A free-standing 2D crystal of CdMnCl$_4$ (-2% uniaxial strain in its plane, at right angles to a shortest lattice vector) was studied in GGA-PBE, where its maximum spin magnetic moment on a single atom equals 4.457 μB, its E$_{strain}$ equals 1.399 meV/atom and its uniaxial membrane stress (negative in compression) equals -0.558 N/m.
Within LDA+U, α-BiFeO$_3$ (+1% uniaxial strain along [0001]) (remark: not the ground state) is found to have a maximum spin magnetic moment on a single atom of 4.119 μB. In experiments on unstrained BiFeO3 (rhombohedrally distorted perovskite, R3c), the ordered moment is 4.11 μB (single crystal, for Fe).
Within r2SCAN meta-GGA, BaHgFeAs$_2$ (space group F222) is found to have a maximum spin magnetic moment on a single atom of 3.181 μB.
Within HSE06 hybrid DFT, CsTiSSe (space group Pmm2) is found to have a maximum spin magnetic moment on a single atom of 0.799 μB.
NiCO$_3$ (space group R$\bar{3}$c) (-0.5% biaxial strain in the (0001) plane) was studied in mBJ, where its maximum spin magnetic moment on a single atom equals 1.819 μB. In the lab, NiCO3 (R-3c) shows an ordered moment of 1.9 μB (for Ni, at 4.5 K, by neutron diffraction, on a powder).
Na$_2$Cr$_2$MnO$_7$ (space group P$\bar{4}$2$_1$m) was studied in PBE+U, where its maximum spin magnetic moment on a single atom equals 4.510 μB.
Within GGA-PBEsol, Mn$_3$ZnF$_8$ (space group P$\bar{4}$2m) (+2.4% uniaxial strain along [001]) is found to have a maximum spin magnetic moment on a single atom of 4.463 μB, an E$_{strain}$ of 1.977 meV/atom and a uniaxial stress σ (positive in tension) of 2.163 GPa.
Bi$_2$FeAlO$_6$ (space group C2/m) was studied in r2SCAN meta-GGA (remark: doubtful), where its maximum spin magnetic moment on a single atom equals 2.357 μB.
Within GGA-PBE, MgCo$_5$O$_6$ (space group Cm) is found to have a maximum spin magnetic moment on a single atom of 2.535 μB.
Within GGA-PBE, Sr$_2$CoIn$_3$ (space group P6$_3$/mmc) is found to have a maximum spin magnetic moment on a single atom of 1.180 μB.
SrNiCr3O8 (space group R-3m) was studied in r2SCAN meta-GGA, where its maximum spin magnetic moment on a single atom equals 2.290 μB.
Within r2SCAN meta-GGA, Li3AuMn2O4 (space group Fddd) is found to have a maximum spin magnetic moment on a single atom of 4.150 μB.